Formula & Space group & System & Method & Result & lab value \\
\hline
Ge$_2$O$_8$SiTi & No. 65 & - & MACE-MPA-0 (machine-learned potential) & lowest optical phonon frequency at Γ (imaginary shown as negative) 171.2 1/cm & - \\
Au$_2$CCoMg & No. 123 & keeping the MgRh$_2$CoC lattice & rev-vdW-DF2 & DOS near E$_F$ (about ±0.2 eV) 0.565 states/eV per atom; spin polarization near E$_F$ -43.39 %; largest on-site spin moment 0.873 Bohr magnetons & - \\
2H-tungsten ditelluride & - & - & rev-vdW-DF2 & calculated VBM–CBM gap 0.83 eV & WTe2 (Pmn21): band gap 0.07 eV (nanostructure, 1 layer, micro-focus laser ARPES at 30-40 K) \\
Co$_2$Ni$_3$Pd$_2$ & No. 160 & - & SevenNet-l3i5 (machine-learned potential) & bulk elastic modulus 195 GPa & - \\